{"compound": "Pt2Ta", "space_group": "I4/mmm, no. 139", "method": "DFT (PBEsol)", "N(E) within ~0.2 eV of EF [states/eV per atom]": 0.410, "average band velocity magnitude at EF [10⁵ m/s]": 5.142, "modulus of rigidity (Hill average) [GPa]": 73.70, "Hill-averaged Young's modulus [GPa]": 203.1, "elastic stiffness constant C11 [GPa]": 319.9, "elastic stiffness constant C12 [GPa]": 298.4}
{"compound": "TiIn3N4", "space_group": "Pm", "method": "hybrid DFT (HSE06)", "mean atomic volume [A^3/atom]": 15}
{"compound": "BaCaAg2Sn2", "space_group": "Imm2", "method": "MACE-MPA-0 (machine-learned potential)", "remark": "without LO-TO splitting", "highest optical phonon frequency at Γ [cm-1]": 128}
{"compound": "Mg2PdTi2", "space_group": "I4/mmm, no. 139", "method": "SCAN", "N(E) within ~0.2 eV of EF [states/eV per atom]": 1.112}
{"compound": "AuIn2", "space_group": "P4/nmm, no. 129", "method": "vdW-DF-C09", "N(E) within ~0.2 eV of EF [states/eV per atom]": 0.362}
{"compound": "ordered ReS0.5Se1.5", "space_group": "P-3m1, no. 164", "method": "r2SCAN+rVV10", "computed energy gap [eV]": 0.0}
{"compound": "CrPt5", "space_group": "P-62m, no. 189", "method": "DFT (PBEsol)", "remark": "not the ground state", "elastic stiffness constant C13 [GPa]": 192.0, "elastic stiffness constant C33 [GPa]": 362.9, "elastic stiffness constant C44 [GPa]": 43.79, "highest spin moment of any atom [Bohr magnetons]": 2.448, "Poisson's ratio from the Hill-averaged bulk and shear moduli": 0.375, "polycrystalline longitudinal sound velocity [km/s]": 4.275}
{"compound": "ordered CdS0.25Te0.75", "space_group": "Pmm2, no. 25", "method": "Stillinger-Weber (force field)", "modulus of rigidity (Hill average) [GPa]": 22.86, "Hill-averaged Young's modulus [GPa]": 58.86, "Poisson's ratio from the Hill-averaged bulk and shear moduli": 0.287, "polycrystalline longitudinal sound velocity [km/s]": 3.664, "isotropic aggregate VS [km/s]": 2.002, "Debye temperature (elastic) [K]": 210.6}
{"compound": "AlH4Na", "space_group": "Cmcm, no. 63", "method": "MS1", "mean atomic volume [A^3/atom]": 13, "expt.": "AlH4Na (I41/a): volume 11.92 Å³/atom (diffraction)"}
{"compound": "HfSi", "space_group": "Cmcm, no. 63", "method": "PET-OMAD-S (machine-learned potential)", "remark": "without LO-TO splitting", "highest optical phonon frequency at Γ [cm-1]": 399}
{"compound": "LiPd2Sn", "space_group": "Fm-3m, no. 225", "method": "r2SCAN+rVV10", "N(E) within ~0.2 eV of EF [states/eV per atom]": 0.372, "average band velocity magnitude at EF [10⁵ m/s]": 9.311}
{"compound": "ordered Zr2PSe0.5S1.5", "space_group": "Pm, no. 6", "method": "DFT (LDA)", "remark": "doubtful: it includes the strain energy of another functional's geometry", "ΔE_mix vs. R-3m Zr2PS2 and R-3m Zr2PSe2 [meV/atom]": 0.683}
{"compound": "Pb7S8Sn", "space_group": "Fm-3m, no. 225", "method": "DFT (r2SCAN)", "computed Eg (direct) [eV]": 0.207}
{"compound": "WMo3S8", "space_group": "P-6m2", "system": "+3.38% shear strain between [1-100] and [0001]", "method": "HSE06+D3(BJ)", "computed energy gap [eV]": 1.2}
{"compound": "ordered Cs0.5Rb0.5AlS2", "space_group": "C2, no. 5", "system": "under uniaxial strain of -3% in the [010] direction", "method": "hybrid DFT (HSE06)", "computed Eg (direct) [eV]": 4.509}
{"compound": "Cu2HfSTe2", "space_group": "C2/m, no. 12", "method": "DFT (PBEsol)", "remark": "without LO-TO splitting", "highest optical phonon frequency at Γ [cm-1]": 300}
{"compound": "I2Se2Ti", "space_group": "C2/m, no. 12", "system": "in the ZrSe2I2 lattice", "method": "rVV10", "remark": "without LO-TO splitting", "highest optical phonon frequency at Γ [cm-1]": 306}
{"compound": "BaNiO3", "space_group": "P63mc, no. 186", "system": "under uniaxial strain of -3% in the [11-20] direction", "method": "mBEEF", "ΔE vs. the undeformed cell [meV/atom]": 5.799, "uniaxial stress (tension positive) [GPa]": -4.179}
{"compound": "AuHfPt2", "space_group": "I4/mmm, no. 139", "system": "ε_biax = +0.5% in the (001) plane", "method": "DFT (PBEsol)", "remark": "without LO-TO splitting", "highest optical phonon frequency at Γ [cm-1]": 150}
{"compound": "F6In2MnZn", "space_group": "Fm-3m, no. 225", "system": "ε_biax = +1% in the (110) plane", "method": "DFT (PBEsol)", "mean atomic volume [A^3/atom]": 15}
{"compound": "F6FeLi", "space_group": "P312, no. 149", "system": "in the LiRuF6 lattice", "method": "PBEsol+U", "highest spin moment of any atom [Bohr magnetons]": 2.699}
{"compound": "Al3Zn2", "space_group": "R-3m, no. 166", "method": "SevenNet-0 (machine-learned potential)", "elastic stiffness constant C44 [GPa]": 9.04, "Poisson's ratio from the Hill-averaged bulk and shear moduli": 0.415, "polycrystalline longitudinal sound velocity [km/s]": 4.199, "isotropic aggregate VS [km/s]": 1.603, "Debye temperature (elastic) [K]": 213.9}
{"compound": "HfN4NbRu2", "space_group": "P3m1, no. 156", "method": "DFT (LDA)", "mean atomic volume [A^3/atom]": 12}
{"compound": "Mo2Nb3Ta2", "space_group": "R-3m, no. 166", "method": "PET-OMAD-S (machine-learned potential)", "E_form [eV per atom]": -0.1}
{"compound": "TaCo3", "space_group": "I4/mmm", "method": "MACE-MPA-0 (machine-learned potential)", "mean atomic volume [A^3/atom]": 12, "expt.": "TaCo3 (Pm-3m): volume 12.36 Å³/atom (diffraction)"}
{"compound": "ordered Cs0.5Rb0.5HS", "space_group": "Pm, no. 6", "method": "HISS", "mean atomic volume [A^3/atom]": 29}
{"compound": "GaAl5P5As", "space_group": "Cm", "method": "r2SCAN+D3(BJ)", "mean atomic volume [A^3/atom]": 21}
{"compound": "B2NP", "space_group": "R3m, no. 160", "system": "ε_biax = +0.75% in the (0001) plane", "method": "SevenNet-l3i5 (machine-learned potential)", "mean atomic volume [A^3/atom]": 8}
{"compound": "MgZn3O4", "space_group": "R3m", "method": "DFT (LDA)", "mean atomic volume [A^3/atom]": 12}
{"compound": "CGe", "space_group": "P42/mnm, no. 136", "method": "DFT (PBEsol)", "computed energy gap [eV]": 2.1}
{"compound": "PdZn3", "space_group": "I4/mmm, no. 139", "method": "DFT (LDA)", "N(E) within ~0.2 eV of EF [states/eV per atom]": 0.212, "average band velocity magnitude at EF [10⁵ m/s]": 10.42, "direction-averaged Drude plasma frequency [eV]": 7.385, "ħω_p,ab [eV]": 8.062, "Drude plasma energy ħω_p along the c axis [eV]": 5.796, "directionally averaged resistivity–mean free path product [10⁻¹⁶ Ω m²]": 10.27}
{"compound": "ordered Hf0.5Zr0.25Ti0.25O2", "space_group": "Cmmm, no. 65", "method": "hybrid DFT (HSE06)", "a-axis lattice constant [Å]": 6.735, "b-axis lattice constant [Å]": 6.738, "lattice constant c [Å]": 6.312, "density [g cm⁻³]": 7.236, "⟨dNN⟩ [Å]": 2.015}